Calculated properties

## Fe3Co2Ni (space group P4/mmm)
DFT (PBE) results
unit-cell parameter a: 2.871 angstrom
c lattice constant: 8.412 angstrom
mass density: 8.240 g/cm3
mean nearest-neighbor separation: 2.461 angstrom

## zincblende InAs, strained +5.4% in shear between [001] and [110]
DFT-LDA results
mean nearest-neighbor separation: 2.591 angstrom
shortest As–neighbor distance in the first coordination shell: 2.591 angstrom
maximum first-shell As–neighbour separation r_max: 2.632 angstrom

## β-cristobalite-type GeO2 (space group I-42d)
DFT (PBEsol) results
remark: without LO-TO splitting
highest-frequency Γ mode without LO–TO splitting: 895 1/cm
experiment: GeO2 (rutile-type, P42/mnm): highest zone-centre phonon 873 cm⁻¹ (300 K, micro-Raman spectroscopy)

## TaNb3P4 (space group C2), -1.5% strain along [100], no Poisson relaxation
rev-vdW-DF2 results
strain energy per atom: 5.184 meV per atom
uniaxial normal stress (compression negative): -6.967 GPa

## Ti3AlC (space group Pm-3m)
DFT (r2SCAN) results
remark: without LO-TO splitting
highest-frequency Γ mode without LO–TO splitting: 694 1/cm

## Ta4NbCrC4 (space group C2/m)
PET-OMat-S (machine-learned potential) results
Hill shear modulus: 132.5 GPa
Young's modulus (Voigt–Reuss–Hill average): 336.4 GPa
Poisson's ratio (Hill): 0.269
longitudinal acoustic velocity (polycrystalline average): 5.870 km/s
polycrystalline shear wave velocity: 3.299 km/s
Debye temperature ΘD from the average sound velocity: 470.9 K

## TaSi5C5Sn (space group P3)
DFT-LDA results
computed bandgap: 0.00 eV

## AsPS3 (space group C2/m)
PET-OMAD-S+D3(BJ) (machine-learned potential) results
remark: without LO-TO splitting
highest-frequency Γ mode without LO–TO splitting: 425 1/cm

## B2 YZn (space group Pm-3m), +1% biaxial strain in the (111) plane
DFT-LDA results
frequency of the lowest Γ-point optical mode (negative values denote imaginary frequencies): 143.8 1/cm

## BiGe2SbS5, two-dimensional crystal, both in-plane lattice constants changed by +1.5%
DFT (r2SCAN) results
remark: doubtful
conduction band minimum below the vacuum level: 5.08 eV

## CdSbS2Br (space group C2/m), -1.5% uniaxial strain along [100]
DFT (PBEsol) results
average volume per atom: 23.7 Å3/atom
experiment: unstrained CdSbS2Br (C2/m): volume 24.56 Å³/atom (293 K, diffraction)

## In2AlAs3 (space group Cc), on the lattice of In2AlP3
DFT (PBEsol) results
mean nearest-neighbor separation: 2.427 angstrom
average nearest-neighbor distance at the 4-coordinate As site: 2.486 angstrom

## CdZn2STe2 (space group Cm)
DFT (r2SCAN) results
conduction-band effective mass: 0.13 m0

## Zn (space group I-43d)
DFT (r2SCAN) results
average volume per atom: 15.3 Å3/atom
experiment: Zn (P63/mmc): volume 15.21 Å³/atom (diffraction)

## MnSnNP (space group P3m1), +1% strain along [1-100], no Poisson relaxation
DFT (PBE) results
density of states within about 0.2 eV of the Fermi energy: 0.497 states/eV per atom
average vF: 3.197 10⁵ m/s
spin polarization near the Fermi level: -21.45 %
largest local spin magnetic moment μ_spin: 2.517 μ_B

## Ba3AlAs3 (space group Cmce), +3% biaxial strain in the (001) plane
DFT (PBEsol) results
remark: doubtful
strain energy per atom: 13.82 meV per atom

## Li2LuInO4 (space group I-4m2)
DFT (r2SCAN) results
C33: 75.03 GPa
C44: 74.70 GPa

## InSb3Se4Te2 (space group R3m)
PBE+D3(BJ) results
computed bandgap: 0.00 eV

## HfTiO4 (space group Pmn21), -2.4% biaxial strain in the (010) plane
DFT (PBEsol) results
remark: doubtful
strain energy per atom: 10.80 meV per atom

## As3GaN4 (space group P3m1)
PET-MAD-S 1.6 (machine-learned potential) results
average volume per atom: 16.9 Å3/atom

## MnSe2 (space group Pa-3)
LAK results
total magnetic moment per atom: 1.67 μ_B/atom
experiment: MnSe2 (P-3m1): saturation moment per atom 1.3 μB (monolayer, film, approximate, MBE-grown on GaSe-seeded GaAs)

## PdNiCuAg (space group Cm)
EAM (force field) results
average volume per atom: 14.0 Å3/atom

## MgTe (space group P6422)
PET-OMat-S+D3(BJ) (machine-learned potential) results
average volume per atom: 28.9 Å3/atom
experiment: MgTe (P63mc): volume 33.00 Å³/atom (diffraction)

## YSc2Al2N5 (space group R-3m)
RPBE results
computed smallest valence-to-conduction band gap at the same k-point: 1.452 eV